| compound | space group | system | functional | remark | ionization potential [eV] | experiment |
|---|---|---|---|---|---|---|
| CuPt-type In0.5Al0.5P(11-20) slab | - | slab thickness = 6.1 Å | HSE06@PBE | - | 5.9 | - |
| Ge1 Si1 Sn1(11-20) slab | #156 | 6.2 Å layer with hydrogen surface passivation | DFT-PBEsol | - | 4.7 | - |
| Al1 Cl3 | #12 | sheet, 2-layer slab | DFT (LDA) | - | 7.6 | - |
| Cu1 Rb1 Te1(1 0 0) slab | #129 | slab thickness = 9.4 Å | DFT-PBEsol | - | 2.9 | - |
| ordered Sr0.5Ca0.5CuSb(11-20) slab | #164 | slab thickness = 4.5 Å | DFT-PBEsol | - | 4.0 | - |
| Cl2 Sr1(1 0 0) slab | #58 | slab thickness = 16.5 Å | HSE06@PBE | - | 8.5 | - |
| As1 Ga2 N1(11-20) slab | #156 | slab thickness = 7.3 Å | DFT-PBE | - | 5.0 | - |
| I1 Tl1 | - | (110) film, thickness ~15 Å, Rb replacing the outermost Tl atoms | WC | - | 4.7 | - |
| Ga5 In1 N6(10-10) slab | #157 | slab thickness = 4.9 Å | HSE06@PBE | - | 6.6 | - |
| Pd1 Sn1 Th1(1 1 0) slab | #216 | slab thickness = 14.2 Å | TPSS | - | 3.3 | - |
| O2 Pb1 Sn1 | #99 | sheet, 2-layer slab | HSE06@PBE | doubtful | 6.0 | - |
| Ta2O5 | Pmmn | (010) surface, 13.0 Å film | HSE06@PBE | - | 6.8 | - |
| GeBiSbTe4 | R3m | sheet, 1 layer | rev-vdW-DF2 | doubtful | 5.4 | - |
| ordered Sn0.25Si0.75(0 1 0) slab | #42 | 14.5 Å layer with hydrogen surface passivation | rSCAN | - | 4.5 | - |
| rock-salt KI(0 0 1) slab | - | slab thickness = 18.0 Å | HSE06@PBE | - | 6.4 | KI (Fm-3m): ionisation energy 7.3 eV (photoemission threshold) |
| MoWS4 | - | sheet | HSE06@PBE | - | 6.0 | - |
| C2 Si1 Ti1(11-20) slab | #156 | slab thickness = 8.1 Å | PW91 | - | 4.4 | - |
| beta-GaS | - | sheet, 4-layer slab | optB88-vdW | - | 5.8 | GaS (P63/mmc): ionisation energy 6.5 eV (ultraviolet photoemission in ultrahigh vacuum) |
| ordered Sc0.75Ga0.25N(1 0 0) slab | #139 | slab thickness = 11.2 Å | DFT (r2SCAN) | - | 4.0 | - |
| InGaSeTe | Cm | sheet, 2 layers | HSE06@PBE | doubtful | 5.5 | - |
| Ge2 N2 O1(0 1 0) slab | #36 | slab thickness = 8.8 Å | DFT-PBE | - | 6.6 | - |
| ordered Al0.5Ga0.5Te0.5Se0.5 | - | sheet | PBEsol+D3(BJ) | doubtful | 5.1 | - |
| I1 Sc1 Te1 | - | sheet | TPSS | doubtful | 5.9 | - |
| ordered HgS0.5Se0.5(10-10) slab | #186 | slab thickness = 7.5 Å | DFT (LDA) | - | 5.7 | - |
| ordered Sn0.5Ge0.5O2(0 1 0) slab | #65 | slab thickness = 13.1 Å | DFT-PBEsol | - | 7.5 | - |
| 3R-CuInO2(11-20) slab | - | slab thickness = 10.1 Å | PBE+D3 | - | 4.6 | - |
| Bi1 S2(0 0 1) slab | #12 | slab thickness = 4.4 Å | PW91 | - | 5.6 | - |
| ordered Al0.375Ga0.625Te0.25Se0.25S0.5 | - | sheet | PBE0+D3(BJ)-ATM | doubtful | 6.4 | - |
| wurtzite BP | P63mc | (10-10) surface, 5.5 Å film | WC | - | 5.3 | - |
| Cl1 Hf1 N1 | #59 | sheet, 1 monolayer | PBE+D3(BJ) | - | 6.2 | - |
| ordered Zr0.5Ti0.5O2(1 0 0) slab | #119 | slab thickness = 3.9 Å | DFT-PBE | - | 7.1 | - |
| Ge1 O2 | - | (001) film, thickness ~11 Å, Se replacing the outermost O atoms | DFT (r2SCAN) | - | 6.6 | - |